Simulation summary

Calculations on RuTi2O6 (P312) with r²SCAN yield a volume per atom of 10.3 Å^3/atom.

With PBEsol, we obtain for the hafnium lead oxide Hf₃PbO (Cmcm, no. 63) a volume per atom of 17.8 Å^3/atom.

With PBEsol, we obtain for Sr₃AsClBr₂ (P4/mmm, no. 123) ((001) in-plane biaxial strain of -1%) a volume per atom of 32.3 Å^3/atom.

Calculations on Ga₃Al₅N₇Sb (P3m1, no. 156) with PBEsol yield a volume per atom of 12.6 Å^3/atom.

Calculations on HfZrSnTe6 (P3m1) (-0.8% biaxial strain in the (11-20) plane) with r²SCAN+rVV10 yield a volume per atom of 31.4 Å^3/atom.

With HSE06+D3, we obtain for C2H8ClNOGe (P-1) (at 4.5 GPa) a volume per atom of 8.7 Å^3/atom.

As measured, MgTe (P63mc) has a volume of 32.42 Å³/atom (diffraction). Calculations on wurtzite MgTe with PBEsol yield a volume per atom of 33.4 Å^3/atom.

When BiOF (P4/nmm) is measured, the volume is 14.57 Å³/atom (diffraction). Calculations on BiOF (P3m1, no. 156) with PBEsol+D3(BJ) yield a volume per atom of 16.0 Å^3/atom.

Calculations on GaAl₃P₂As₂ (Amm2, no. 38) ((010) in-plane biaxial strain of -0.8%) with PBEsol yield a volume per atom of 21.3 Å^3/atom.

Calculations on CaMg2NiSe4 (Fmmm) with MACE-MPA-0 (machine-learned potential) yield a volume per atom of 21.1 Å^3/atom.

In experiments on CaSiO3 (P-1), the volume is 13.36 Å³/atom (diffraction). Calculations on cubic CaSiO₃ perovskite (Pm3̄m, no. 221) with rigid-ion Morse (force field) yield a volume per atom of 9.7 Å^3/atom.

With PBEsol, we obtain for the indium aluminum antimonide In₅AlSb₆ (C222, no. 21) a volume per atom of 33.7 Å^3/atom.

With r²SCAN, we obtain for Cu₄Cd₃GeBi₄ (P4̄3m, no. 215) a volume per atom of 22.3 Å^3/atom.

In experiments on unstrained MgAu2Ga (P63/mmc), the volume is 17.91 Å³/atom (297 K, diffraction). With r²SCAN, we obtain for MgAu₂Ga intermetallic (P6₃/mmc, no. 194) ((112̄0) in-plane biaxial strain of +1%) a volume per atom of 18.2 Å^3/atom.

Calculations on Nb₂Ru₅ intermetallic (R3̄m, no. 166) with PBEsol yield a volume per atom of 14.5 Å^3/atom.

Calculations on Ba5Ga5Sn (P-6m2) (+3.6% biaxial strain in the (0001) plane) with LDA yield a volume per atom of 29.8 Å^3/atom.

With HSE06, we obtain for the indium gallium nitride In₃GaN₄ (R3̄m, no. 166) a volume per atom of 11.7 Å^3/atom.

Calculations on the indium gallium aluminum phosphide InGa₄Al₂P₇ (R3m, no. 160) with r²SCAN yield a volume per atom of 21.1 Å^3/atom.

With MACE-MPA-0 (machine-learned potential), we obtain for AlGa3Sb2As2 (R3m) a volume per atom of 26.6 Å^3/atom.

With r²SCAN, we obtain for LiNiO₆I (P312, no. 149) a volume per atom of 10.8 Å^3/atom.

With PET-MAD-S 1.6 (machine-learned potential), we obtain for Hf2CSe (P63/mmc) a volume per atom of 15.8 Å^3/atom.

With r²SCAN, we obtain for SbIn₃S₄Te₂ (Cm, no. 8) ([001] axis strained uniaxially by +1.6%) a volume per atom of 33.1 Å^3/atom.

With PBEsol, we obtain for In₂CO (R3̄m, no. 166) ((0001) in-plane biaxial strain of +0.8%) a volume per atom of 14.9 Å^3/atom.

Calculations on the yttrium titanium nitride YTi₃N₄ (P6₃/mmc, no. 194) with PBEsol yield a volume per atom of 10.3 Å^3/atom.

With r²SCAN, we obtain for the titanium hafnium nitride TiHfN₂ (R3̄m, no. 166) (under 6 GPa pressure) a volume per atom of 10.4 Å^3/atom.

With PET-MAD-S 1.6 (machine-learned potential), we obtain for Rh₄CuAl₃ intermetallic (R3̄m, no. 166) ([11̄00] axis strained uniaxially by +0.5%) a volume per atom of 13.2 Å^3/atom.

Experiment gives C9H5N (P-1) at ambient pressure a volume of 11.28 Å³/atom (120 K, diffraction). Calculations on C₉H₅N (P1̄, no. 2) (under 1.5 GPa pressure) with HSE06+D3(BJ) yield a volume per atom of 9.8 Å^3/atom.

Calculations on the cesium silver gold oxide Cs₆AgAuO₂ (P6̄m2, no. 187) with AM05 yield a volume per atom of 38.6 Å^3/atom.

With PBEsol, we obtain for the potassium silver lead selenide KAgPbSe₂ (P2/c, no. 13) a volume per atom of 31.3 Å^3/atom.

With rev-vdW-DF2, we obtain for the indium aluminum gallium selenide In₂AlGa₃Se₆ (P1, no. 1) (Cm site ordering) a volume per atom of 26.5 Å^3/atom.

With r²SCAN, we obtain for Ni₅AgIn₉ intermetallic (P31m, no. 157) ((0001) in-plane biaxial strain of +1%) a volume per atom of 18.5 Å^3/atom.

Calculations on Mg₄HgPbSe₄Te₂ (Cm, no. 8) ((010) in-plane biaxial strain of -3%) with HSE06 yield a volume per atom of 30.0 Å^3/atom.